First-principles data

We ran DFT-r2SCAN on Ru2PtAl3 in #123 and found that its atomic volume is 13.5 A^3/atom.

We ran DFT-r2SCAN on PdSbF6 in #225 and found that its atomic volume is 18.8 A^3/atom.

When Hf2AlB6 in #191 is calculated with PET-OMat-S (machine-learned potential), the atomic volume is 9.5 A^3/atom.

When chalcopyrite zinc germanium arsenide is calculated with DFT (LDA), the atomic volume is 22.1 A^3/atom. Experimentally, it has a volume of 22.40 Å³/atom (diffraction).

When Ba3Sr2Ca in #6 is calculated with PET-OMAD-S (machine-learned potential), the atomic volume is 53.2 A^3/atom.

We ran SevenNet-0 (machine-learned potential) on 2H-YCuO2 in P63/mmc and found that its atomic volume is 15.8 A^3/atom.

We ran DFT-PBEsol on Rh4CoAl5 in #123 and found that its atomic volume is 12.8 A^3/atom.

We ran DFT-HSE06 on CsIBr in #8 and found that its atomic volume is 55.3 A^3/atom.

We ran r2SCAN-L on Sc4SbTeSeS in P2/m and found that its atomic volume is 22.0 A^3/atom.

We ran PET-OMat-S+D3(BJ) (machine-learned potential) on GeSbTe3 in R-3 and found that its atomic volume is 31.3 A^3/atom.

We ran r2SCAN+D3(BJ) on NiTa2Se6 in C2/m and found that its atomic volume is 21.7 A^3/atom.

We ran N12 on 1T-Li2NiO2 and found that its atomic volume is 8.2 A^3/atom. Experiment gives Li2NiO2 (Immm) a volume of 9.39 Å³/atom (diffraction).